Simulation summary

dysprosium orthovanadate (DyVO4) (space group I4_1/amd, no. 141) / PBE+U / elastic constant C33: 298 GPa / elastic constant C44: 45.2 GPa / elastic constant C66: 18.6 GPa [experimental value: C66 15 GPa]
NaCl-type barium monoxide / PBE0 / elastic constant C33: 127 GPa / elastic constant C44: 37.2 GPa / elastic constant C66: 37.2 GPa [experimental value: C44 35.5 GPa (single crystal, 293 K, ultrasonic)]
sodium iodide (NaI) (space group Fm-3m, no. 225) / r2SCAN+D3 / elastic constant C33: 40.8 GPa / elastic constant C44: 8.5 GPa / elastic constant C66: 8.5 GPa [experimental value: C44 7.37 GPa (single crystal, 293 K, ultrasonic)]
α-moly disilicide (space group I4/mmm, no. 139) / DFT-PBE / elastic constant C33: 494 GPa / elastic constant C44: 194 GPa / elastic constant C66: 189 GPa [experimental value: C33 514.5 GPa, C44 204.2 GPa, C66 193.6 GPa]
hcp Tc (space group P63/mmc) / revTPSS / elastic constant C33: 597 GPa / elastic constant C44: 138 GPa / elastic constant C66: 139 GPa
δ-dinickel silicide / OFR2 / elastic constant C33: 360 GPa / elastic constant C44: 59.2 GPa / elastic constant C66: 72.8 GPa
Ga2Au (space group Fm-3m, no. 225) / OFR2 / elastic constant C33: 115 GPa / elastic constant C44: 23.5 GPa / elastic constant C66: 23.5 GPa
magnesite (magnesium carbonate) / DFT-PBEsol / elastic constant C33: 147 GPa / elastic constant C44: 54.6 GPa / elastic constant C66: 88.6 GPa [experimental value: C33 156 GPa (magnesite, 298 K), C44 54.8 GPa (magnesite, 298 K), C66 93 GPa (Brillouin scattering)]
powellite (calcium molybdenum oxide) / optB86b-vdW / elastic constant C33: 127 GPa / elastic constant C44: 35.3 GPa / elastic constant C66: 43.6 GPa [experimental value: C33 126.5 GPa (single crystal), C44 36.9 GPa (tetragonal 4/m, single crystal), C66 45.58 GPa (tetragonal, single crystal, 298 K)]
CsCl-type caesium iodide / BEEF-vdW / elastic constant C33: 19.8 GPa / elastic constant C44: 4.2 GPa / elastic constant C66: 4.2 GPa [experimental value: C44 6.29 GPa (CsCl type, single crystal, 298 K, adiabatic)]
samarium scandium oxide (SmScO3) (space group Pnma, no. 62) / HSEsol / elastic constant C33: 315 GPa / elastic constant C44: 91.9 GPa / elastic constant C66: 114 GPa
LaNiO2 (space group P4/mmm) / BEEF-vdW / elastic constant C33: 235 GPa / elastic constant C44: 35.2 GPa / elastic constant C66: 76.4 GPa
ferroelectric LN / r2SCANh / elastic constant C33: 248 GPa / elastic constant C44: 60.9 GPa / elastic constant C66: 74.6 GPa [experimental value: C33 245 GPa (single crystal, constant field), C44 59.5 GPa (single crystal, constant electric field), C66 75 GPa (single crystal, constant electric field)]
h-lutetium manganite (space group P6_3cm, no. 185) / revPBE+D3 / elastic constant C33: 334 GPa / elastic constant C44: 93.5 GPa / elastic constant C66: 51.7 GPa
chalcopyrite copper aluminum sulfide / r2SCANh / elastic constant C33: 123 GPa / elastic constant C44: 52.8 GPa / elastic constant C66: 51.9 GPa
hcp dysprosium (space group P6_3/mmc, no. 194) / optB88-vdW / elastic constant C33: 87.8 GPa / elastic constant C44: 23.6 GPa / elastic constant C66: 25.1 GPa [experimental value: C33 78.71 GPa (hexagonal, single crystal, 298 K), C44 24.3 GPa (single crystal), C66 26.4 GPa (hexagonal, single crystal, 4.2 K)]